First-principles data

With HSE06, we obtain for TeTl2 (space group P-3m1) (+4.5% (0001) biaxial strain) a cell volume per atom of 38 A^3/atom. Measurements on unstrained TeTl2 (C2/c) find a volume of 32.68 Å³/atom (293 K, diffraction).

Calculations on Bi4Sn3 (space group P-43m) (under 2 GPa) with r2SCAN yield a cell volume per atom of 36 A^3/atom.

With HSE06, we obtain for As2Ni2Yb (space group I4/mmm) (+1% (100) biaxial strain) a cell volume per atom of 16 A^3/atom.

With PBEsol, we obtain for C3GeNb4 (space group P6_3/mmc) a cell volume per atom of 13 A^3/atom.

Calculations on AgAuCu3In (space group P3m1) with r2SCAN+D3(BJ)-ATM+SOC yield a cell volume per atom of 15 A^3/atom.

Calculations on CuFe2Nb3 (space group P4/mmm) with PBEsol yield a cell volume per atom of 14 A^3/atom.

Calculations on Al2Fe9Ga (space group P-3m1) with r2SCAN yield a cell volume per atom of 12 A^3/atom.

With PBEsol, we obtain for C4HfNbTaTi (space group P-1) (-0.8% (100) biaxial strain) a cell volume per atom of 11 A^3/atom.

With r2SCAN, we obtain for MgSnB4 (space group P6/mmm) a cell volume per atom of 11 A^3/atom.

With SCAN+rVV10, we obtain for Se8SnTl4 (space group R3m) (uniaxial strain ε = -2.25% along [0001]) a cell volume per atom of 28 A^3/atom.

Calculations on Ga2InPAs2 (space group P3m1) (-1.5% biaxial strain in the (0001) plane) with r2SCAN yield a cell volume per atom of 23 A^3/atom.

Calculations on LaO2 (space group I41/amd) with r2SCAN yield a cell volume per atom of 21 A^3/atom.

With rev-vdW-DF2, we obtain for Br4C (space group Fdd2) a cell volume per atom of 31 A^3/atom. In the lab, Br4C (C2/c) shows a volume of 31.88 Å³/atom (diffraction).

With PBEsol, we obtain for PbZnBiH (space group P3m1) a cell volume per atom of 21 A^3/atom.

With PET-OMat-S (machine-learned potential), we obtain for NpP (space group P63/mmc) (remark: doubtful: it relaxed to a cell whose proportions differ from the given one's by over 8%) a cell volume per atom of 23 A^3/atom.

Calculations on LaMg2O6Sb (space group R3) with HSE06 yield a cell volume per atom of 12 A^3/atom.

Calculations on Pd (space group Fm-3m) with MEAM (force field) yield a cell volume per atom of 15 A^3/atom. Measurements on it find a volume of 14.71 Å³/atom (diffraction).

With PBEsol, we obtain for Ca2O4W (space group I4/mmm) a cell volume per atom of 13 A^3/atom.

With rVV10, we obtain for C6H8O5 (space group P2/c) (under 3 GPa) a cell volume per atom of 7 A^3/atom. Experiment gives C6H8O5 (P2/c) at ambient pressure a volume of 8.54 Å³/atom (203 K, diffraction).

With rMS-RPBEl, we obtain for CaNbS3 (space group Pm-3m) a cell volume per atom of 23 A^3/atom.

Calculations on Br3ClK2Pd (space group Amm2) with PBEsol yield a cell volume per atom of 32 A^3/atom.

Calculations on O3ScTi (space group Pm-3m) with PET-OMat-S (machine-learned potential) yield a cell volume per atom of 11 A^3/atom.

Calculations on Ga8Se3Te5 (space group Pm) (Pm ordered phase, 53% dissimilar pairs) with PET-OMat-S+D3(BJ) (machine-learned potential) yield a cell volume per atom of 28 A^3/atom.

With MACE-MPA-0 (machine-learned potential), we obtain for hexagonal FeGe (space group P6/mmm) (+0.8% uniaxial strain along [11-20]) a cell volume per atom of 14 A^3/atom. In experiments on unstrained FeGe (P213), the volume is 12.89 Å³/atom (diffraction).

Calculations on wurtzite-stannite CdCu2GeS4 with PET-MAD-S 1.6 (machine-learned potential) yield a cell volume per atom of 20 A^3/atom. Measurements on CdCu2GeS4 (Pmn21) find a volume of 19.85 Å³/atom (diffraction).

With r2SCAN, we obtain for BiNNiO (space group P4/nmm) (under 12 GPa) a cell volume per atom of 12 A^3/atom.

With PBEsol, we obtain for kesterite Cu2ZnSnSe4 (space group I-4) (+2.25% biaxial strain in the (110) plane) a cell volume per atom of 23 A^3/atom. Measurements on unstrained Cu2ZnSnSe4 (I-42m) find a volume of 22.93 Å³/atom (diffraction).

Calculations on BiIn2LaSe4 (space group P2/m) (-2.4% (010) biaxial strain) with r2SCAN yield a cell volume per atom of 30 A^3/atom.

With PET-OMat-S+D3(BJ) (machine-learned potential), we obtain for CH4N2Se (space group P2_12_12) (under 1 GPa) a cell volume per atom of 11 A^3/atom.

With r2SCAN+rVV10, we obtain for PtSiTi (space group Pnma) a cell volume per atom of 15 A^3/atom.

With PBEsol+D3(BJ), we obtain for GaIn7S3Se5 (space group P3m1) (under 4.5 GPa) a cell volume per atom of 24 A^3/atom.

With PBEsol, we obtain for Bi2In5P2Sb (space group C2) a cell volume per atom of 31 A^3/atom.